DFT results

vdW-DF-cx run on Ba₂GaSe(001) surface in #63, 9.1 Å film finished: density of states within about 0.2 eV of the Fermi level = 0.366 states/eV per atom
DFT (r2SCAN) run on AgGaP₂Se₄S₂ in #5 (remark: doubtful: it includes the strain energy of another functional's geometry) finished: formation energy = -0.32 eV/atom
revTPSS run on Al₂GaPAs₂(010) surface in #44, 17.8 Å film finished: computed smallest direct gap = 1.602 eV
AM05+SOC run on B2 FeAl finished: density of states within about 0.4 eV of the Fermi level = 1.189 states/eV per atom, largest spin moment on one atom = 0.698 μB, largest orbital moment on one atom, in size = 0.043 μB; vs experiment: ordered moment = 0 μB (for Fe)